{"compound": "ordered Ta0.5Nb0.5P", "space_group": "C2", "system": "+1% equibiaxial strain in (010)", "method": "LDA", "cell volume per atom [Å³ per atom]": 15}
{"compound": "ordered In0.5Ga0.5S", "space_group": "P63mc", "system": "-1.5% equibiaxial strain in (0001)", "method": "r2SCAN+D3(BJ)", "a-axis lattice constant [Å]": 3.656, "lattice parameter c [Å]": 16.13, "ρ [g/cm3]": 4.423, "mean distance to the closest neighbouring atom [Å]": 2.413, "minimum first-shell distance around S [Å]": 2.349, "distance from sulfur to the furthest atom in its first coordination sphere [Å]": 2.477}
{"compound": "LuAgPF", "space_group": "R3m", "system": "external pressure of 8 GPa", "method": "HSE06@PBE", "theoretical band gap E_g [eV]": 1.2}
{"compound": "CdPbO2", "system": "two-dimensional structure, strained +2% along both in-plane axes", "method": "PBE+D3", "harmonic average of the effective mass of holes over crystal directions [m₀]": 0.583, "ΔE vs. the undeformed cell [meV per atom]": 6.243, "average in-plane stress (tensile positive) [N/m]": 1.081}
{"compound": "Cu3GeSe4", "system": "two-dimensional structure", "method": "GGA-PBE", "E_form [eV per atom]": 0.0}
{"compound": "RbSrLaMoO6", "space_group": "F-43m", "method": "SCAN", "electron effective mass m* [m₀]": 0.76}
{"compound": "Pd3Ni5Si8", "space_group": "Cm", "system": "uniaxial [001] strain of -1.5%", "method": "GGA-PBEsol", "theoretical band gap E_g [eV]": 0.0}
{"compound": "cubic AlSb", "system": "+1.2% equibiaxial strain in (111)", "method": "GGA-PBEsol", "cell volume per atom [Å³ per atom]": 30, "experimental value": "unstrained AlSb (F-43m): volume = 28.86 Å³/atom (diffraction)"}